Computed values

Task: estimate the DFT-r2SCAN result for Cu2AgZn2Ga2 in #12.
Answer: 400–700 nm absorption cross section per volume of a sphere in water in the small-particle limit 10 μm²/μm³ and 700–1350 nm absorption cross section per volume of a sphere in water in the small-particle limit 2.2 μm²/μm³

Q: What does DFT-r2SCAN give for Ti3Co2Pt in #123?
A: The wavelength of the dip in reflectivity is 720 nm and the R at the reflectance dip is 43 %.

Q: What does DFT-r2SCAN give for BaGeB2S6 in P1?
A: The shear modulus μ is 29.4 GPa, the Young's modulus is 73.3 GPa, the Poisson's ratio (μ) is 0.25, the mass per unit volume is 3.54 g/cm3, the bulk modulus of elasticity is 47.6 GPa and the universal anisotropy index (5G_V/GR + KV/KR − 6) is 1.3.

Task: estimate the DFT-r2SCAN result for C-type thulia.
Answer: B0 166 GPa
When Tm2O3 (Ia-3) is measured, the bulk modulus is 149 GPa (cubic C-type, powder, high-pressure XRD).

Task: estimate the r2SCAN+rVV10 result for Rb4La3YS8 in #166.
Answer: electron mass m* in the basal (ab) plane 0.70 m_e and c-axis electron effective mass 0.83 m_e

Q: What does DFT-r2SCAN give for Mg2RhGa3 in #194?
A: The stiffness coefficient c11 is 147 GPa, the stiffness coefficient c12 is 72.0 GPa, the stiffness coefficient c13 is 66.5 GPa, the stiffness coefficient c33 is 195 GPa and the stiffness coefficient c44 is 44.4 GPa.

Task: estimate the DFT-r2SCAN result for Ni7Ir in #225.
Answer: V/N 11.2 Å^3/atom

Q: What does DFT-r2SCAN give for Li2MnPtO6 in C2?
A: The magnetization M is 0.10 Bohr magnetons per atom.

Task: estimate the DFT-r2SCAN result for CaCu8Sn3 in P3m1.
Answer: interband contribution to ε2 at 3 eV 11 and interband contribution to ε2 at 5 eV 7.0

Task: estimate the DFT-r2SCAN result for GdRuCu in #74.
Answer: magnetization M 2.37 Bohr magnetons per atom

Q: What does DFT-r2SCAN give for Ca5Au3 in #140?
A: The CIE 1976 lightness is 88, the a* coordinate in CIELAB color space is -2, the yellowness (b*) is 2 and the CIELAB chroma is 3.

Task: estimate the r2SCAN+U result for CaFeF4 in #15.
Answer: mean Bader basin volume V_Bader of Ca 11.2 Å3, mean Bader basin volume V_Bader of Fe 10.3 Å3 and mean Bader basin volume V_Bader of F 13.9 Å3

Q: What does DFT-r2SCAN give for TiVPt14 in P4/mmm?
A: The absolute value of the spin moment μS at the V site (SOC included) is 1.17 μB.

Task: estimate the DFT-r2SCAN result for α-CeIr2Si2.
Answer: maximum sphere-projected spin moment 0.76 μB

Q: What does r2SCAN+rVV10 give for C6H7Cl2N in P-1?
A: The shear modulus μ is 7.4 GPa, the Young's modulus is 19.5 GPa, the Poisson's ratio (μ) is 0.31, the mass per unit volume is 1.63 g/cm3, the bulk modulus of elasticity is 15.7 GPa and the universal anisotropy index (5G_V/GR + KV/KR − 6) is 3.5.

Task: estimate the r2SCAN+rVV10 result for GeSbS in Pnna.
Answer: energy above the hull (EAH) 15 meV/atom, E_coh per atom 3.50 eV per atom, mass per unit volume 4.34 g/cm3 and formation enthalpy with spin-orbit coupling -0.183 eV per atom